Computed values

formula	symmetry	functional	result	measured
CsRb2Au3As2	R-3m	PBEsol	elastic constant C33 48.96 GPa; elastic constant C44 11.14 GPa; Poisson's ratio (Hill average) 0.310; longitudinal speed of sound in a polycrystal 2.233 km/s; transverse speed of sound in a polycrystal 1.171 km/s; elastic Debye temperature 125.8 K	-
La4Se5Sr	I4/mmm	PBEsol	elastic constant C33 169.1 GPa; elastic constant C44 17.86 GPa; Poisson's ratio (Hill average) 0.285; longitudinal speed of sound in a polycrystal 4.329 km/s; transverse speed of sound in a polycrystal 2.373 km/s; elastic Debye temperature 260.7 K	-
Au3La	P6_3/mmc	HSE06	elastic constant C33 152.5 GPa; elastic constant C44 35.68 GPa; Poisson's ratio (Hill average) 0.370; longitudinal speed of sound in a polycrystal 2.930 km/s; transverse speed of sound in a polycrystal 1.331 km/s; elastic Debye temperature 157.8 K	-
C2SSeTi4	P-6m2	PBEsol	elastic constant C33 360.1 GPa; elastic constant C44 166.6 GPa; Poisson's ratio (Hill average) 0.202; longitudinal speed of sound in a polycrystal 8.287 km/s; transverse speed of sound in a polycrystal 5.063 km/s; elastic Debye temperature 716.2 K	-
Al3Ga2RuSc3	P-62m	PBEsol	elastic constant C33 183.0 GPa; elastic constant C44 86.57 GPa; Poisson's ratio (Hill average) 0.237; longitudinal speed of sound in a polycrystal 6.349 km/s; transverse speed of sound in a polycrystal 3.727 km/s; elastic Debye temperature 475.8 K	-
Ir2PdTi3	P4/mmm	PBEsol	elastic constant C33 304.4 GPa; elastic constant C44 79.48 GPa; Poisson's ratio (Hill average) 0.346; longitudinal speed of sound in a polycrystal 5.152 km/s; transverse speed of sound in a polycrystal 2.498 km/s; elastic Debye temperature 340.5 K	-
Zr3Nb2MoN6	P-6m2	PBEsol	elastic constant C33 571.6 GPa; elastic constant C44 135.8 GPa; Poisson's ratio (Hill average) 0.276	-
AlCrGaInO6	R3	r²SCAN	elastic constant C33 320.7 GPa; elastic constant C44 106.2 GPa; highest zone-centre vibration of the computed cell 693.6 cm⁻¹; largest spin moment on one atom 2.550 μB; orbital moment of the most magnetic element -0.024 μB; energy of mixing from In2CrAlO6 and Ga2CrAlO6 in the R3 structure 17.70 meV/atom	-
Al2CuRu3	P-3m1	PBEsol	elastic constant C33 447.3 GPa; elastic constant C44 90.76 GPa; Poisson's ratio (Hill average) 0.296; longitudinal speed of sound in a polycrystal 6.415 km/s; transverse speed of sound in a polycrystal 3.453 km/s; elastic Debye temperature 488.8 K	-
BaBiCu	I4_1md	PBEsol	elastic constant C33 95.77 GPa; elastic constant C44 23.03 GPa; Poisson's ratio (Hill average) 0.261; longitudinal speed of sound in a polycrystal 3.205 km/s; transverse speed of sound in a polycrystal 1.822 km/s; elastic Debye temperature 195.2 K	-
Ru4CuAl5	P4/m	PBEsol	elastic constant C33 337.9 GPa; elastic constant C44 130.3 GPa; Poisson's ratio (Hill average) 0.257; longitudinal speed of sound in a polycrystal 6.786 km/s; transverse speed of sound in a polycrystal 3.879 km/s; elastic Debye temperature 543.7 K	-
Ti2Al3	P4/m	PBEsol	elastic constant C33 184.0 GPa; elastic constant C44 115.9 GPa; Poisson's ratio (Hill average) 0.212; longitudinal speed of sound in a polycrystal 7.793 km/s; transverse speed of sound in a polycrystal 4.712 km/s; elastic Debye temperature 619.4 K	-
Ag4Si	P-421c	PBEsol	elastic constant C33 144.4 GPa; elastic constant C44 50.28 GPa; Poisson's ratio (Hill average) 0.326; longitudinal speed of sound in a polycrystal 4.104 km/s; transverse speed of sound in a polycrystal 2.086 km/s; elastic Debye temperature 272.1 K	-
Mo3W4	R3m	PBEsol	elastic constant C33 484.8 GPa; elastic constant C44 157.4 GPa; Poisson's ratio (Hill average) 0.293; longitudinal speed of sound in a polycrystal 5.661 km/s; transverse speed of sound in a polycrystal 3.060 km/s; elastic Debye temperature 407.5 K	-
CLa5S4	I4/m	PBEsol	elastic constant C33 211.0 GPa; elastic constant C44 31.44 GPa; Poisson's ratio (Hill average) 0.272; longitudinal speed of sound in a polycrystal 5.143 km/s; transverse speed of sound in a polycrystal 2.877 km/s; elastic Debye temperature 331.5 K	-
AgCuF6	R-3	r²SCAN	elastic constant C33 92.48 GPa; elastic constant C44 51.20 GPa; largest spin moment on one atom 1.069 μB; Poisson's ratio (Hill average) 0.148; longitudinal speed of sound in a polycrystal 3.866 km/s; transverse speed of sound in a polycrystal 2.485 km/s	-
Nb4AlC2P	P-6m2	PBEsol	elastic constant C33 319.0 GPa; elastic constant C44 171.8 GPa; Poisson's ratio (Hill average) 0.236; longitudinal speed of sound in a polycrystal 7.463 km/s; transverse speed of sound in a polycrystal 4.387 km/s; elastic Debye temperature 602.5 K	-
HfZr4C4	I4/m	PBEsol	elastic constant C33 449.6 GPa; elastic constant C44 125.7 GPa; Poisson's ratio (Hill average) 0.207; longitudinal speed of sound in a polycrystal 7.073 km/s; transverse speed of sound in a polycrystal 4.300 km/s; elastic Debye temperature 585.7 K	-
AlIn6N7	R3m	PBEsol	elastic constant C33 270.2 GPa; elastic constant C44 47.57 GPa; Poisson's ratio (Hill average) 0.326; Vickers hardness (empirical estimate) 8.430 GPa	-
InNi8Sc3	P3m1	PBEsol	elastic constant C33 275.5 GPa; elastic constant C44 49.15 GPa; Poisson's ratio (Hill average) 0.323	-
Cl6CsMgTl	P312	PBEsol	elastic constant C33 18.20 GPa; elastic constant C44 6.23 GPa; Poisson's ratio (Hill average) 0.327; longitudinal speed of sound in a polycrystal 2.760 km/s; transverse speed of sound in a polycrystal 1.399 km/s; elastic Debye temperature 146.2 K	-
Pb2Pd	I4/mcm	r²SCAN	elastic constant C33 103.5 GPa; elastic constant C44 12.87 GPa; Poisson's ratio (Hill average) 0.382; longitudinal speed of sound in a polycrystal 2.853 km/s; transverse speed of sound in a polycrystal 1.247 km/s; elastic Debye temperature 146.1 K	Debye temperature 152 K (calorimetric, low-temperature specific heat)
Ni2Ti3	P4/mmm	PBEsol	elastic constant C33 173.8 GPa; elastic constant C44 59.59 GPa; Poisson's ratio (Hill average) 0.388; longitudinal speed of sound in a polycrystal 5.739 km/s; transverse speed of sound in a polycrystal 2.454 km/s; elastic Debye temperature 344.5 K	-
AlGe2Pd7	I4/mmm	PBEsol	elastic constant C33 238.4 GPa; elastic constant C44 60.80 GPa; Poisson's ratio (Hill average) 0.350; longitudinal speed of sound in a polycrystal 5.039 km/s; transverse speed of sound in a polycrystal 2.422 km/s; elastic Debye temperature 326.4 K	-
Sc4Rh2NiGa	R-3m	PBEsol	elastic constant C33 192.4 GPa; elastic constant C44 44.07 GPa; Poisson's ratio (Hill average) 0.340; longitudinal speed of sound in a polycrystal 5.356 km/s; transverse speed of sound in a polycrystal 2.637 km/s; elastic Debye temperature 346.1 K	-
Ag2Cl6Hf	P-31m	rVV10	elastic constant C33 26.73 GPa; elastic constant C44 2.68 GPa; Poisson's ratio (Hill average) 0.374	-
Al6CoCu2Ru	P3m1	PBEsol	elastic constant C33 287.3 GPa; elastic constant C44 77.01 GPa; Poisson's ratio (Hill average) 0.254; longitudinal speed of sound in a polycrystal 6.790 km/s; transverse speed of sound in a polycrystal 3.900 km/s; elastic Debye temperature 529.6 K	-
LaAu4	I4/mmm	HSE06	elastic constant C33 139.6 GPa; elastic constant C44 12.50 GPa; Poisson's ratio (Hill average) 0.416; longitudinal speed of sound in a polycrystal 2.958 km/s; transverse speed of sound in a polycrystal 1.121 km/s; elastic Debye temperature 135.5 K	-
Y2Rh2Au	P4/mbm	PBEsol	elastic constant C33 157.0 GPa; elastic constant C44 42.59 GPa; Poisson's ratio (Hill average) 0.365; longitudinal speed of sound in a polycrystal 4.168 km/s; transverse speed of sound in a polycrystal 1.921 km/s; elastic Debye temperature 239.2 K	-
Ba4Mg3Ag	P4/mmm	PBEsol	elastic constant C33 27.04 GPa; elastic constant C44 16.29 GPa; Poisson's ratio (Hill average) 0.251; longitudinal speed of sound in a polycrystal 2.948 km/s; transverse speed of sound in a polycrystal 1.699 km/s; elastic Debye temperature 168.1 K	-
CuTe4Y5	I4/m	PBEsol	elastic constant C33 169.5 GPa; elastic constant C44 21.12 GPa; Poisson's ratio (Hill average) 0.275; longitudinal speed of sound in a polycrystal 4.221 km/s; transverse speed of sound in a polycrystal 2.351 km/s; elastic Debye temperature 259.5 K	-
PtSiZr	P6_3mc	PBEsol	elastic constant C33 217.1 GPa; elastic constant C44 91.60 GPa; Poisson's ratio (Hill average) 0.306; longitudinal speed of sound in a polycrystal 5.171 km/s; transverse speed of sound in a polycrystal 2.732 km/s; elastic Debye temperature 355.1 K	-